[LDA] orthorhombic Mg4Cd3O7 (space group Imm2), +1% [010] uniaxial strain, lateral dimensions fixed: calculated energy band gap = 1.1 eV
[PBE0] tetragonal SnTiCa2O6 (space group P4/mmm), same cell size and shape as Sr2TiSnO6: calculated energy band gap = 4.0 eV
[r2SCAN+rVV10] orthorhombic Mo3C (space group Cmcm), under 6 GPa: calculated energy band gap = 0.0 eV
[HSEsol] ZrHfTi2O8 (space group P-1): calculated energy band gap = 3.6 eV
[HSE] cubic ZrSiO4 (space group F-43m): calculated energy band gap = 6.4 eV [measured: ZrSiO4 (phase not stated): band gap = 6.5 eV]
[HSE] tetragonal ordered PbS0.25Se0.75 (space group P4/mmm), -4.5% [001] uniaxial strain, lateral dimensions fixed: calculated energy band gap = 0.3 eV
[GGA-PBEsol] epsilon-FeSi (space group P213) (remark: doubtful: the gap is so narrow that the bands may be crossed or inverted): calculated energy band gap = 0.1 eV [measured: band gap = 0.05 eV (B20 (ε))]
[HSE06@PBE] cristobalite-type BAsO4 (space group I-4), +3% biaxial strain in the (001) plane, other dimensions held: calculated energy band gap = 6.2 eV
[r²SCAN] HgGa2S4 (space group I-4), on the lattice of HgGa2Se4: calculated energy band gap = 1.6 eV [measured: HgGa2S4 (I-4): band gap = 3.0 eV (extrapolated to 0 K, by photoluminescence excitation, on a single crystal)]
[r2SCAN0] rhombohedral Li4PCl (space group R-3m), +2% equibiaxial strain in (0001): calculated energy band gap = 2.4 eV
[GGA-PBE] orthorhombic Ta2LiRbO6 (space group Pmm2): calculated energy band gap = 2.2 eV
[GGA-PBEsol] cubic ordered Al0.25In0.75P (space group P-43m), uniaxial [110] strain of -1%: calculated energy band gap = 1.2 eV [measured: Al0.25In0.75P (alloy, P63mc): band gap = 2.05 eV (nanostructure, 300 K, cathodoluminescence)]
[HSE] trigonal Ga3PAs2 (space group P3m1): calculated energy band gap = 1.4 eV
[HSE] orthorhombic Pb4SSe2Te (space group Pmm2), under 1.5 GPa: calculated energy band gap = 0.4 eV
[PW91] trigonal ordered CdS0.5Te0.5 (space group P3m1) (remark: doubtful: the gap is so narrow that the bands may be crossed or inverted): calculated energy band gap = 0.1 eV
[LDA] hexagonal BN (space group P-6m2), initially P-6m2: calculated energy band gap = 4.2 eV [measured: optical gap = 6.04 eV (deep-UV cryogenic micro-photoluminescence of the exciton)]